Within r2SCAN meta-GGA, CaCo2As2 (space group I4/mmm) is found to have a volume of 16.2 Å³ per atom. magnesium orthostannate (space group P4122) was studied in r2SCAN meta-GGA, where its volume equals 11.5 Å³ per atom. alpha-CoI2 (space group P-3m1) was studied in r2SCAN+U+rVV10, where its volume equals 31.3 Å³ per atom. molysite (FeCl3) (space group R-3) was studied in r2SCAN+U+rVV10, where its volume equals 23.1 Å³ per atom. As measured, FeCl3 (R-3) has a volume of 23.12 Å³/atom (diffraction). Within r2SCAN meta-GGA, AgBa3O6Pd (space group R-3c) is found to have a volume of 16.0 Å³ per atom. Within r2SCAN meta-GGA, CuO7Rb4Si2 (space group P-1) is found to have a volume of 18.5 Å³ per atom. AgF6Mn (space group P-1) was studied in r2SCAN+U, where its volume equals 12.7 Å³ per atom. Within r2SCAN meta-GGA, O26Si4Sr3Ta6 (space group P-62m) is found to have a volume of 13.5 Å³ per atom. Experimentally, it has a volume of 13.47 Å³/atom (diffraction). AgCuHgS4Sn (space group I-4) was studied in r2SCAN meta-GGA, where its volume equals 22.9 Å³ per atom. B2C2Sr (space group I4/mcm) was studied in r2SCAN meta-GGA, where its volume equals 11.8 Å³ per atom. AlAuSe2 (space group P42/m) was studied in r2SCAN+rVV10, where its volume equals 27.5 Å³ per atom. Within r2SCAN meta-GGA, Mg3Sn2O7 (space group Cmc21) is found to have a volume of 11.0 Å³ per atom. IrMgO6Sm2 (space group P21/c) was studied in r2SCAN meta-GGA, where its volume equals 11.9 Å³ per atom. Cu2HgSeSiTe3 (space group Cm) was studied in r2SCAN+rVV10, where its volume equals 26.2 Å³ per atom. As2BaMgSr (space group Cmc21) was studied in r2SCAN+rVV10, where its volume equals 30.1 Å³ per atom. Within r2SCAN meta-GGA, calcium metatantalate (space group Pm-3) is found to have a volume of 13.1 Å³ per atom. In experiments on CaTa2O6 (Pnma), the volume is 12.41 Å³/atom (diffraction). Within r2SCAN+U, Ni2O(SO4) (space group C2/m) is found to have a volume of 12.1 Å³ per atom. BaSe3Si (space group C2/m) was studied in r2SCAN+rVV10, where its volume equals 28.3 Å³ per atom. Within r2SCAN meta-GGA, Ca3O6Ru (space group R-3) is found to have a volume of 13.7 Å³ per atom. MoPt2 (space group Immm) was studied in r2SCAN meta-GGA, where its volume equals 15.1 Å³ per atom. Experimentally, it has a volume of 15.06 Å³/atom (diffraction). Within r2SCAN meta-GGA, TlYbS2 (space group R-3m) is found to have a volume of 25.3 Å³ per atom. Within r2SCAN+U, O9V4 (space group C2/m) is found to have a volume of 13.5 Å³ per atom. In the lab, O9V4 (Pnma) shows a volume of 11.76 Å³/atom (diffraction). BeTe2Zn (space group Pmn21) was studied in r2SCAN+rVV10, where its volume equals 25.2 Å³ per atom. Within r2SCAN meta-GGA, NiPd2Te2 (space group Ibam) is found to have a volume of 18.7 Å³ per atom.